{"formula": "monoclinic Sn₂SiGe₂(010) surface", "sg": "C2/m", "case": "5.7 Å thick film", "xc": "r²SCAN", "DOS within ~0.2 eV of EF [states/eV per atom]": 0.377}
{"formula": "rhombohedral ZnHg₂CdTe₄", "sg": "R3m", "case": "neutral mercury-on-tellurium antisite defect (Hg_{Te}) (next to 3 Cd and 1 Hg), cell size N_atoms = 32", "xc": "HSE", "calculated largest eigenvalue gap in the neighborhood of the Fermi level [eV]": 0.761, "calculated HOMO-LUMO gap [eV]": 0.761}
{"formula": "orthorhombic Al₃Mn", "sg": "Fmmm", "xc": "r²SCAN", "atomic volume [Å³/atom]": 14.0}
{"formula": "ferroelectric orthorhombic zirconium dioxide", "case": "titanium dopant on a zirconium site (Ti_{Zr}), sublattice concentration 1/16", "xc": "r²SCAN+D3(BJ)-ATM", "calculated largest eigenvalue gap in the neighborhood of the Fermi level [eV]": 3.581, "calculated HOMO-LUMO gap [eV]": 3.581, "measured": "undoped ZrO2 (P21/c): band gap 5.3 eV"}
{"formula": "Y3Au2Zn3", "sg": "Cmcm", "case": "(010) surface, 10.3 Å film", "xc": "GGA-PBEsol", "DOS within ~0.2 eV of EF [states/eV per atom]": 0.902}
{"formula": "monoclinic Sb₄Sc₃BiSe₆Te₆", "sg": "Pm", "xc": "rev-vdW-DF2", "effective mass of electrons [mₑ]": 0.23}
{"formula": "rhombohedral Hf₃Al₂Sr₃O₁₂", "sg": "R3", "case": "neutral aluminum-site vacancy (V_{Al}) (site 2 of 2), cell size N_atoms = 40", "xc": "HSE", "calculated largest eigenvalue gap in the neighborhood of the Fermi level [eV]": 3.929, "calculated HOMO-LUMO gap [eV]": 0.000, "net spin magnetic moment per cell [μ_B]": 3, "maximum atom-resolved spin moment [μ_B]": 0.630}
{"formula": "tetragonal Al₂ZnPtCa", "sg": "I4mm", "xc": "HISS", "DOS within ~0.4 eV of EF [states/eV per atom]": 0.406}
{"formula": "orthorhombic Ga₂NiSc(001) surface", "sg": "Cmcm", "case": "6.4 Å thick film", "xc": "vdW-DF2", "remark": "doubtful: it includes the strain energy of another functional's geometry", "γ_surf [J/m2]": 1.15}
{"formula": "La2PdN2", "sg": "I4/mmm", "xc": "PET-OMat-S (machine-learned potential)", "elastic stiffness coefficient c44 [GPa]": 31.30, "Poisson's ratio from the Hill-averaged bulk and shear moduli": 0.283, "longitudinal acoustic velocity (polycrystalline average) [km s⁻¹]": 4.699, "aggregate shear-wave velocity VS [km s⁻¹]": 2.584, "Debye temperature from elastic constants [K]": 327.1}
{"formula": "BaAu3Si", "sg": "P21/m", "case": "As substituting for Si, 1 in 6", "xc": "N12", "DOS within ~0.4 eV of EF [states/eV per atom]": 0.370}
{"formula": "trigonal Al₄Y₃Ge₂", "sg": "P31m", "case": "arsenic dopant on a germanium site (As_{Ge}), sublattice concentration 1/6", "xc": "HSE", "substitution energy [eV]": -0.46}
{"formula": "orthorhombic PdRb₂Se₂(100) surface", "sg": "Immm", "case": "5.7 Å thick film", "xc": "r²SCAN", "remark": "doubtful", "work function φ [eV]": 3.05}
{"formula": "Sr3Cu2O5", "sg": "Immm", "case": "F substituting for O (site 2 of 3), 1 in 25", "xc": "r²SCAN", "cell length a [Å]": 3.476, "lattice parameter b [Å]": 3.907, "c [Å]": 20.65, "ΔV/V (per-atom volumes) [%]": 0.551}
{"formula": "Nb2AsP", "sg": "C2", "case": "Mo substituting for Nb (site 5 of 5), 1 in 16", "xc": "r²SCAN", "remark": "doubtful", "calculated HOMO-LUMO gap [eV]": 0.000}
{"formula": "Ag3Zn3In", "sg": "P63/m", "case": "neutral Ag vacancy, 28-atom cell", "xc": "GGA-PBEsol", "DOS within ~0.4 eV of EF [states/eV per atom]": 0.265}
{"formula": "tetragonal CuDySb₂", "sg": "P4/nmm", "xc": "WC", "magnetic moment [μ_B/atom]": 1.17}
{"formula": "Sc4Rh2Ga", "sg": "R-3m", "case": "(0001) surface, 7.3 Å film", "xc": "PBEsol+DMFT", "calculated bandgap [eV]": 0.00}
{"formula": "rhombohedral In₄P₃Sb(112̄0) surface", "sg": "R3m", "case": "10.7 Å thick film", "xc": "HSE", "calculated bandgap [eV]": 1.35}
{"formula": "CoPt4Cu3", "sg": "P1", "xc": "PBEsol+DMFT", "maximum long-time d-shell magnetic moment in the paramagnetic phase [μ_B]": 1.421, "max. d-shell μ_inst [μ_B]": 1.804, "quasiparticle mass enhancement 1/Z": 2.206}
{"formula": "tetragonal Ga₃Ti₂(110) surface", "sg": "P4/m", "case": "8.8 Å thick film", "xc": "r²SCAN", "work function φ [eV]": 3.73}
{"formula": "monoclinic Ba₂GeAs₂", "sg": "P2₁/c", "case": "antimony dopant on a germanium site (Sb_{Ge}), sublattice concentration 1/8", "xc": "r²SCAN", "cell length a [Å]": 8.808, "lattice parameter b [Å]": 9.799, "c [Å]": 7.742, "average nearest-neighbor distance at the 3-coordinate dopant site [Å]": 2.650, "ΔV/V (per-atom volumes) [%]": 0.850}
{"formula": "BaFe2Si2", "sg": "I4/mmm", "xc": "PET-OMat-S (machine-learned potential)", "atomic volume [Å³/atom]": 19.4}
{"formula": "orthorhombic Al₄AuPdY₂(010) surface", "sg": "Amm2", "case": "10.9 Å thick film", "xc": "HSE", "calculated bandgap [eV]": 0.00}
{"formula": "tetragonal Co₅Ti₃B₂", "sg": "P4/mbm", "xc": "BLYP", "DOS within ~0.4 eV of EF [states/eV per atom]": 0.735}
{"formula": "α-MoB2", "sg": "P6/mmm", "case": "K substituting for Mo, 1 in 8", "xc": "rMS-RPBEl", "substitution energy [eV]": 4.61}
{"formula": "trigonal AlGaIn₂As₄", "sg": "P3m1", "case": "germanium dopant on an indium site (Ge_{In}) (site 1 of 2), sublattice concentration 1/8", "xc": "BEEF-vdW", "substitution energy [eV]": 0.77}
{"formula": "tetragonal Zn₅Au₂Ir(100) surface", "sg": "I4/mmm", "case": "6.0 Å thick film", "xc": "HSE", "remark": "doubtful: it includes the strain energy of another functional's geometry", "γ_surf [J/m2]": 1.15}
{"formula": "rhombohedral Hf₈C₅N₃", "sg": "R3̄m", "case": "neutral carbon-site vacancy (V_{C}) (site 2 of 3), 32 atoms per supercell, pure elements as reference", "xc": "HSE", "remark": "doubtful: it includes the strain energy of another functional's geometry", "E_form [eV]": 1.96}
{"formula": "orthorhombic CdAg₂SiSe₂Te₂(110) surface", "sg": "Fmm2", "case": "15.1 Å thick film", "xc": "HSE", "γ_surf [J/m2]": 0.29}
{"formula": "tetragonal Zr₂Hf₃CN₄(110) surface", "sg": "I4mm", "case": "4.5 Å thick film", "xc": "GGA-PBEsol", "work function φ [eV]": 2.88}
{"formula": "KScSeTe", "sg": "R3m", "case": "(11-20) surface, 4.1 Å film", "xc": "PET-OMAD-S+D3(BJ) (machine-learned potential)", "γ_surf [J/m2]": 0.56}